* cubic magnesium germanide: DFT (PBEsol) formation energy -0.28 eV/atom; vs measured: formation enthalpy = -115 kJ/mol (298 K, derived from thermodynamic data)
* B2 NiGa in Pm-3m: r2SCAN+D4 formation energy -0.39 eV/atom; vs measured: formation enthalpy = -89.81 kJ/mol (powder, 298 K, direct synthesis calorimetry)